{"compound": "InGaSSe", "system": "two-dimensional crystal, +4.8% in-plane uniaxial strain perpendicular to the shortest lattice vector, other dimensions fixed", "method": "PBE", "calculated band gap Eg [eV]": 1.12}
{"compound": "tetragonal ordered RbCl0.5Br0.5", "space_group": "P4/mmm", "system": "+3% biaxial strain parallel to (001)", "method": "PBE", "calculated band gap Eg [eV]": 3.98}
{"compound": "orthorhombic AlB2N3", "space_group": "Fmm2", "method": "rev-vdW-DF2", "calculated band gap Eg [eV]": 2.20}
{"compound": "hexagonal ordered W0.25Mo0.75S2", "space_group": "P-6m2", "system": "-2.4% biaxial strain parallel to (0001)", "method": "optB88-vdW", "calculated band gap Eg [eV]": 0.96}
{"compound": "tetragonal Ca3LaGe8", "space_group": "P-4m2", "system": "-0.5% biaxial strain parallel to (100)", "method": "PBE", "calculated band gap Eg [eV]": 0.00}
{"compound": "rhombohedral Bi2STe2", "space_group": "R3m", "experimental value": "Bi2STe2 (R-3m): band gap = 0.22 eV (polycrystal, from the Seebeck coefficient against temperature)", "method": "HSE06@PBE", "calculated band gap Eg [eV]": 0.97}
{"compound": "tetragonal KLiSe", "space_group": "P4/nmm", "system": "+1.6% axial strain in the [100] direction", "method": "HSE06", "calculated band gap Eg [eV]": 3.60}
{"compound": "Be4Se3S", "space_group": "P-43m", "system": "-3% biaxial strain in the (111) plane", "method": "PBE+D3(BJ)", "calculated band gap Eg [eV]": 2.33}
{"compound": "monoclinic silver(II) oxide", "experimental value": "band gap = 1.1 eV (upper end of a quoted experimental range)", "method": "HSE06@PBE", "remark": "doubtful: the step to a band edge, which was taken from another method's bands, may not hold here", "calculated band gap Eg [eV]": 0.59}
{"compound": "trigonal Ga2NP", "space_group": "P3m1", "method": "B3LYP", "remark": "doubtful: the k-mesh, or the interpolation on it, may be too coarse", "calculated band gap Eg [eV]": 0.48}
{"compound": "orthorhombic Al3B5N8", "space_group": "Pmm2", "method": "PBE", "calculated band gap Eg [eV]": 3.49}
{"compound": "orthorhombic VHfTa2C2", "space_group": "Amm2", "system": "at 6 GPa", "method": "r2SCAN", "calculated band gap Eg [eV]": 0.00}